We ran GGA-PBEsol on Cd3SSe2 (P3m1) and found that its average volume per atom is 26.8 A^3/atom.

When PtInSi (P4/nmm) (+1.5% uniaxial strain along [110], other dimensions held) is calculated with vdW-DF2, the density of states within about 0.2 eV of the Fermi energy is 0.333 states/eV per atom.

When Mo3Ti4Nb2 (P-3m1) is calculated with SevenNet-0 (machine-learned potential) (remark: doubtful: it relaxed to a cell whose proportions differ from the given one's by over 8%), the average volume per atom is 16.5 A^3/atom.

When K2PdCd2Cl8 (C2/m) is calculated with HSE06 hybrid DFT (remark: doubtful), the CBM effective mass is 2.59 m_0.

When Cu5Nb3Ti2 (P4/mmm) is calculated with r2SCAN meta-GGA, the theoretical density is 7.931 g/cm^3, the mean NN distance is 2.708 angstrom, the a is 2.746 angstrom, the c-axis lattice parameter is 19.21 angstrom and the average distance from the Cu site to its 14 nearest neighbors is 2.890 angstrom.

When PtNbS2TeSe (P1) (P1 order with 80% unlike pairs) is calculated with BEEF-vdW, the density of states within about 0.4 eV of the Fermi energy is 0.492 states/eV per atom.

We ran GGA-PBEsol on BSiSbN4 (R3) and found that its formation enthalpy is -0.40 eV atom⁻¹.

We ran GGA-PBEsol on Mo3Sr2O8 (C2/m) and found that its density of states within about 0.4 eV of the Fermi energy is 0.179 states/eV per atom.

When C11H17NO3 (P1) (-1.5% uniaxial strain along [001]) is calculated with rVV10 (remark: doubtful), the mh* (harmonic average over directions) is 4.386 m_0.

We ran GGA-PBEsol on NiV (P4/mmm) and found that its average volume per atom is 11.5 A^3/atom.

When TiMoZrHfO8 (P222) (+0.8% uniaxial strain along [010]) is calculated with GGA-PBEsol, the maximum local spin moment is 1.102 μ_B, the strain energy per atom is 0.612 meV per atom and the uniaxial stress (tension positive) is 2.293 GPa.

We ran N12 on Zr4C2TeSe (P-6m2) and found that its average volume per atom is 16.5 A^3/atom.

When AlZn2Ba (Cmcm) is calculated with DFT-LDA (remark: doubtful: it includes the strain energy of another functional's geometry), the formation enthalpy is -0.15 eV atom⁻¹.

When Ta2Hf3N5 (C2/m) (+3.6% biaxial strain in the (001) plane) is calculated with r2SCAN meta-GGA, the a is 10.98 angstrom, the lattice constant b is 3.269 angstrom, the c-axis lattice parameter is 7.579 angstrom, the theoretical density is 13.68 g/cm^3, the mean NN distance is 2.206 angstrom and the shortest Ta–X distance (X in the first shell) is 2.212 angstrom.

When NiNa3O2 (P42/mnm) (spins alternating (001) planes) is calculated with r2SCAN meta-GGA, the maximum local spin moment is 0.799 μ_B.

We ran WC on ZnHgMgS3 (P3m1) and found that its average volume per atom is 22.4 A^3/atom.

When Cu4PtPd3 (P4/mmm) (P4/mmm order with 33% unlike pairs) is calculated with OFR2 (remark: doubtful: it includes the strain energy of another functional's geometry), the configurational energy (Im-3m ordering taken as zero) is 4.926 meV per atom.

We ran GGA-PBEsol on AlAgPtRh (F-43m) (at 10 GPa) and found that its average volume per atom is 14.2 A^3/atom.

We ran TPSS on ZnAuNi2 (I4/mmm) (remark: doubtful: it includes the strain energy of another functional's geometry) and found that its formation enthalpy is -0.10 eV atom⁻¹.

We ran r2SCAN meta-GGA on Ga2ZnY3 (P4/mmm) and found that its average volume per atom is 22.6 A^3/atom.

When CoRh5 (P-3m1) (-0.5% biaxial strain in the (0001) plane) is calculated with r2SCAN meta-GGA, the density of states within about 0.2 eV of the Fermi energy is 1.175 states/eV per atom, the spin polarization near EF is -13.34 % and the maximum local spin moment is 2.154 μ_B.

We ran r²SCAN+D3(BJ) on TaTiSTe3 (P3m1) and found that its average volume per atom is 25.1 A^3/atom.

When TiPbBa2O6 (Fm-3m) is calculated with WC, the average volume per atom is 14.0 A^3/atom.

When Mo3W4 (I4/mmm) is calculated with r²SCAN+rVV10 (remark: doubtful), the density of states within about 0.2 eV of the Fermi energy is 0.441 states/eV per atom.

We ran rev-vdW-DF2 on ordered Mo0.75W0.25O3 (Cm) and found that its median photon energy of the optical transitions is 5.265 eV.

We ran HSE06+D3(BJ) on ordered SnS0.8Se1.2 (P3m1) and found that its calculated min. direct gap is 1.595 eV.

We ran r2SCAN meta-GGA on TiCo6Al5 (Cmmm) and found that its calculated bandgap is 0.00 eV.

When Zr3TiC2Ga2 (P3m1) (on the lattice of Zr3TiC2Sn2) is calculated with GGA-PBEsol, the compression modulus is 102 GPa.

We ran SevenNet-0 (machine-learned potential) on SrGeBr6 (Fm-3m) (remark: without LO-TO splitting) and found that its highest phonon wavenumber at q = 0 (without LO–TO splitting) is 220 cm^-1.

We ran PBEsol+D3 on Hg6S2SeTe3 (P3m1) (remark: doubtful: it includes the strain energy of another functional's geometry) and found that its formation enthalpy is -0.14 eV atom⁻¹.

When α-Al4SiC4 (+2% uniaxial strain along [0001], other dimensions held) is calculated with WC, the calculated bandgap is 0.98 eV. Measurements on unstrained Al4SiC4 (hexagonal wurtzite-type Al4SiC4, P63mc) find a band gap of 2.5 eV (phase modulated spectroscopic ellipsometry).

We ran r2SCAN meta-GGA on PdTe (Fm-3m) (+1% biaxial strain in the (001) plane) and found that its lowest ω_opt(Γ) (< 0 if imaginary) is 126.3 cm^-1.